Calculated properties

We ran r2SCAN+rVV10 on Li2TeS3 (space group #14) and found that its formation energy from the elements is -0.81 eV per atom.

When orthorhombic PdS2 (space group Pbca) is calculated with r2SCAN+rVV10, the formation energy from the elements is -0.34 eV per atom. In the lab, PdS2 (Pbca) shows a formation enthalpy of -78 kJ/mol (give or take 0.044, at 298 K).

We ran r2SCAN+rVV10 on YBi2Cu2O4Se2 (space group #139) and found that its formation energy from the elements is -1.58 eV per atom.

We ran r2SCAN+rVV10 on Pr4EuN5 (space group #166) and found that its formation energy from the elements is -1.49 eV per atom.

We ran DFT (PBEsol) on Re2N (space group #194) and found that its formation energy from the elements is -0.11 eV per atom. In the lab, Re2N (phase not stated) shows a formation enthalpy of 4.1 kJ/mol (298 K).

We ran DFT-LDA on BaPt3Ga2 (space group #191) and found that its formation energy from the elements is -0.85 eV per atom.

When Sr3Ga2O6 (space group P21) is calculated with HSE06+D3, the formation energy from the elements is -2.52 eV per atom.

When Mg2ScO3 (space group #71) is calculated with r2SCAN meta-GGA, the formation energy from the elements is -2.87 eV per atom.

We ran r2SCAN+rVV10 on Nb3S2 (space group #139) and found that its formation energy from the elements is -0.89 eV per atom.

We ran r2SCAN+rVV10 on TbAgAl3 (space group #119) and found that its formation energy from the elements is -0.39 eV per atom.

We ran HSE06 hybrid DFT on RaGe2O5 (space group #64) and found that its formation energy from the elements is -2.03 eV per atom.

When Ga16Sn7ReO32 (space group #8) is calculated with r2SCAN meta-GGA, the formation energy from the elements is -1.73 eV per atom.